First-principles data

(0001)-oriented hcp elemental barium surface in P63/mmc, 14.2 Å film / WC / density of states within about 0.2 eV of the Fermi level 1.873 states/eV per atom
Cl1 H2 K3 in P-3m1 / PBEsol / elastic constant C44 11.97 GPa / Poisson's ratio (Hill average) 0.230 / longitudinal speed of sound in a polycrystal 4.060 km/s / transverse speed of sound in a polycrystal 2.405 km/s / elastic Debye temperature 271.1 K
Mo3 Nb1 S7 Se1 in Pm, neutral Se on the Mo site (next to 6 S), 24-atom cell / GFN1-xTB (tight binding) / density of states within about 0.4 eV of the Fermi level 0.295 states/eV per atom
Co3 P2 Rh2 Sr1 in Cm / vdW-DF3-opt2 / volume 14.2 Å³ per atom
Ba3MgFe2O9 in P-3m1 / WC / largest spin moment on one atom 2.260 μB
(110)-oriented Co3 Fe5 Ni1 Pd1 surface in P4mm, 5.7 Å film / HISS / calculated band gap 0.00 eV
AgCr4AlS8 in F-43m / PBEsol+DMFT (remark: not the ground state) / largest lasting moment of a d shell in the paramagnet 3.123 μB / largest instantaneous moment of a d shell 3.327 μB
C1 Co1 Pt1 Y2 in P4/mmm, Cu substitutional on Co, 1 in 6 / PBEsol / density of states within about 0.4 eV of the Fermi level 0.490 states/eV per atom
(10-11)-oriented Ir2 Pd3 surface in R-3m, 9.4 Å film / HSE06 / density of states within about 0.2 eV of the Fermi level 0.851 states/eV per atom
Ag1 Mg4 Pd1 Pt2 in R-3m, neutral Pd vacancy, 32-atom cell / r²SCAN+SOC / density of states within about 0.4 eV of the Fermi level 0.320 states/eV per atom
I2 O4 Pb3 Te1 in Amm2 / HSE06 / electron effective mass 0.40 electron masses
Co1 Ge2 Sc1 Zr1 in C2/m, Ti substitutional on Sc, 25% Ti / r²SCAN+rVV10 / density of states within about 0.4 eV of the Fermi level 0.571 states/eV per atom
(110)-oriented Mo1 Ta1 surface in P4mm, 4.5 Å film / r²SCAN+SOC (remark: doubtful) / density of states within about 0.2 eV of the Fermi level 1.224 states/eV per atom
(10-10)-oriented La1 Ru1 Zn1 surface in P-62m, 12.0 Å film / HSE06 / density of states within about 0.2 eV of the Fermi level 0.462 states/eV per atom
As1 Fe2 Nb1 P1 Zr1 in Pmn21 / HSE06 / density of states within about 0.4 eV of the Fermi level 0.433 states/eV per atom
(110)-oriented scandium orthoniobate surface in C2/m, 3.7 Å film / HSE06 / calculated band gap 5.66 eV; vs expt.: bulk ScNbO4 (monoclinic wolframite-type, P2/c): band gap 4.8 eV (powder, UV-vis diffuse reflectance)
(11-20)-oriented ordered In0.2Al0.8As0.8Sb0.2 surface in R3m, 8.3 Å film / HSE06 / mean distance to the nearest neighbour 2.478 Å / distance between the film's outermost nuclei 7.216 Å / shortest distance between two atoms 2.422 Å
(001)-oriented indium monoarsenide surface in P42/mnm, 4.3 Å film / HSE06 / calculated smallest direct gap 2.351 eV; vs expt.: bulk InAs (sphalerite, F-43m): band gap 0.36 eV (at Γ)
(110)-oriented ordered PbSe0.75Te0.25 surface in P4/mmm, 15.5 Å film / vdW-DF3-opt2 / ionization energy 4.65 eV
Co2 Sc5 Te1 in Fmmm, Ta substitutional on Sc (4-fold site), 1 in 20 / HSE06 / substitution energy 0.08 eV
Al7 Ca1 Sr2 in P-4m2 / PBEsol / volume 24.0 Å³ per atom
Ga2 Mg2 S2 Se3 in P-3m1, two-dimensional structure, 2 layers / LDA / calculated smallest direct gap 0.654 eV
Fe1 Pt2 Ta1 in P4/mmm, Mo substitutional on Fe, 1 in 8 / PET-OMat-S (machine-learned potential) / substitution energy 0.16 eV
Ga2AlP2As in Pmm2 / revPBE0 / calculated widest gap near the Fermi level 2.681 eV / calculated gap between filled and empty levels 2.681 eV
ordered Mg0.5Cd0.5Se0.5Te0.5 in R3m / PBEsol / elastic Debye temperature 184.7 K
Cd1 Cu1 Mg2 Si2 Ti1 Zn2 in Amm2 / rSCAN / calculated band gap 0.00 eV
Fe2 O1 Se2 Sr1 in Pmmn, Na substitutional on Sr, 1 in 4 / r²SCAN+rVV10 (remark: not the ground state; doubtful: it includes the strain energy of another functional's geometry) / substitution energy 2.58 eV
Ag1 Co1 Cu5 in P1, Pd substitutional on Cu (next to 1 Ag, 1 Co and 10 Cu), 1 in 20 / PBEsol / density of states within about 0.4 eV of the Fermi level 0.669 states/eV per atom / net spin moment of the cell 0.086 μB / largest spin moment on one atom 1.596 μB
zinc aluminate spinel in Fd-3m, Se substitutional on Zn, 12.5% Se / HISS+SOC / calculated widest gap near the Fermi level 4.601 eV / calculated gap between filled and empty levels 4.601 eV
Co1 F6 Mg1 Na2 in R3 / r2SCAN / formation energy -3.02 eV per atom
(10-10)-oriented Ge2 Pd6 Sb1 surface in P-62m, 6.2 Å film / HSE03 / density of states within about 0.2 eV of the Fermi level 0.264 states/eV per atom
C1 Hf1 Mo1 N1 in P31m, In substitutional on Mo (3-fold site), 1 in 9 / HSE06 / density of states within about 0.4 eV of the Fermi level 0.212 states/eV per atom